Ti2HfCN2 [I4mm], +2.4% biaxial strain in the (001) plane
functional: revPBE
mean density of states in a window of roughly ±0.2 eV centred on EF: 0.356 states/eV per atom

Sr₂ZrPbO₆ [P4/mmm, #123]
functional: DFT-PBE
remark: doubtful
hole effective mass (harmonic mean over directions): 0.845 m_0

Mg₃CdZn₄O₈ [Pm, #6], +1% uniaxial strain along [001]
functional: r2SCANh
theoretical lowest direct band-gap energy E_dir: 2.207 eV

GaVC₂ [P3m1, #156]
functional: DFT-PBE
remark: doubtful
ΔEf: 0.48 eV per atom

hexagonal close-packed Ti, at 2 GPa
functional: DFT-PBEsol
mean density of states in a window of roughly ±0.2 eV centred on EF: 1.086 states/eV per atom
Fermi velocity averaged over the Fermi surface: 2.723 10⁵ m/s

SnSi₇ [P-43m, #215], -0.5% biaxial strain in the (001) plane
functional: PBE0
theoretical band gap Eg: 1.51 eV

PtNiAu₂ [P2/m, #10]
functional: DFT-PBE
remark: doubtful
ΔEf: 0.12 eV per atom

GeSb₂Se₄ [I-4m2, #119], at 0.5 GPa
functional: DFT-PBE
volume: 26.3 Å3/atom

ZrSi₃O₈ [C2, #5], +3% shear strain between [010] and [100]
functional: HSE06@PBE
theoretical band gap Eg: 6.91 eV

Ba₂HfRuO₆ [Fm-3m, #225]
functional: MACE-MPA-0 (machine-learned potential)
incompressibility: 167 GPa

CdMg₅Te₆ [C2, #5]
functional: HSE06@PBE
theoretical band gap Eg: 0.97 eV

TiTa₂NbC₄ [Cmmm, #65], -1.6% biaxial strain in the (001) plane
functional: DFT-r2SCAN
mean density of states in a window of roughly ±0.2 eV centred on EF: 0.306 states/eV per atom

HfSiC₂ [P3m1, #156]
functional: PET-OMat-S (machine-learned potential)
ΔEf: -0.12 eV per atom

PbZnO₂ [R-3m, #166]
functional: rev-vdW-DF2
volume: 16.1 Å3/atom

Y₂Ga₂AlN₅ [R-3m, #166]
functional: MACE-MPA-0 (machine-learned potential)
ΔEf: -0.80 eV per atom

MnCuZnAl [P4mm], at 8 GPa
functional: DFT (LDA)
total magnetic moment per atom: 0.54 μB per atom

bcc Sr
functional: DFT-PBEsol
mean density of states in a window of roughly ±0.2 eV centred on EF: 1.147 states/eV per atom
Fermi velocity averaged over the Fermi surface: 2.841 10⁵ m/s
Hill shear modulus: 6.99 GPa
Hill Young's modulus EH: 17.71 GPa
C11: 15.28 GPa
C12: 11.33 GPa
lab value: Sr (Fm-3m): Young's modulus = 15.7 GPa; Sr (fcc, Fm-3m): shear modulus = 6.1 GPa

GeSiCSn [P3m1]
functional: DFT-r2SCAN
lattice parameter a: 3.702 Å
unit-cell parameter c: 18.73 Å
density: 5.187 g/cm³
average nearest-neighbor distance: 2.179 Å

Pb₂SnTiO₆ [Amm2, #38]
functional: DFT-PBE
minimum optical phonon frequency ω_min at the Γ point (imaginary modes negative): 47.55 1/cm
⟨ε∞⟩: 5.670
direction-averaged n(0): 2.381

Mn₂AuAl [Pmmm, #47], +0.75% biaxial strain in the (001) plane
functional: DFT-PBEsol
mean density of states in a window of roughly ±0.2 eV centred on EF: 0.808 states/eV per atom
Fermi velocity averaged over the Fermi surface: 3.061 10⁵ m/s
spin polarisation near the Fermi level: -46.63 %
largest local magnetic moment (spin contribution): 2.965 μB
total energy per atom referenced to zero strain: 0.956 meV atom⁻¹
average in-plane stress (σxx + σyy)/2 (tensile > 0): 1.527 GPa

baddeleyite-type TiO₂
functional: PET-OMat-S (machine-learned potential)
incompressibility: 144 GPa
lab value: bulk modulus = 290 GPa (powder, high-pressure X-ray diffraction)

Zn2CrFeO5 [P63/mmc]
functional: PBE+U
theoretical k-mesh bandgap (can be wider than the actual bandgap, values under 0.1 eV given as 0): 0.92 eV

SrCaAsI [Pmm2, #25], +1% biaxial strain in the (001) plane
functional: DFT-r2SCAN
lattice parameter a: 4.934 Å
lattice constant b: 5.028 Å
unit-cell parameter c: 7.228 Å
density: 3.051 g/cm³
average nearest-neighbor distance: 2.951 Å
distance from calcium to the closest atom in its first coordination shell: 2.800 Å

tetra-auricupride (AuCu), at 3 GPa
functional: WC
volume: 14.0 Å3/atom
lab value: AuCu (P4/mmm) at ambient pressure: volume = 14.39 Å³/atom (diffraction)